Calculated properties

DFT-PBEsol predicts that intermetallic ScHf5 [No. 189] has an atomic volume of 21.7 Å³/atom.

In experiments on InTe (Fm-3m), the volume is 29.22 Å³/atom (diffraction). PBE+D3 gives indium telluride (InTe) [No. 194] an atomic volume of 30.7 Å³/atom.

rigid-ion Morse (force field) gives Sr3Ni2O5 [Immm] (+2.4% biaxial strain in the (100) plane) (remark: doubtful: it relaxed to a cell whose proportions differ from the given one's by over 8%) an atomic volume of 15.1 Å³/atom.

PET-OMat-S (machine-learned potential) predicts that scandium aluminum gallium nitride (ScAlGa2N4) [No. 6] has an atomic volume of 12.2 Å³/atom.